{"formula": "La6Sn3O2", "sg": "I4/mmm, No. 139", "xc": "BEEF-vdW", "density of states within about 0.4 eV of the Fermi level [states/eV per atom]": 0.631}
{"formula": "B20 CrGe", "sg": "P213, No. 198", "case": "biaxial ε∥ = -3%, (001) plane", "xc": "rSCAN", "remark": "doubtful", "energy relative to the unstrained cell [meV/atom]": 24.56, "mean in-plane stress, positive in tension [GPa]": -10.02}
{"formula": "RuIr", "sg": "P-3m1", "xc": "WC", "mean Fermi velocity [10⁵ m/s]": 5.151}
{"formula": "UCu2Si2", "sg": "I4/mmm", "xc": "PBEsol+SOC", "magnetic moment [μB per atom]": 0.00, "measured": "saturation moment per atom = 0.35 μB (single crystal, 2 K, magnetisation)"}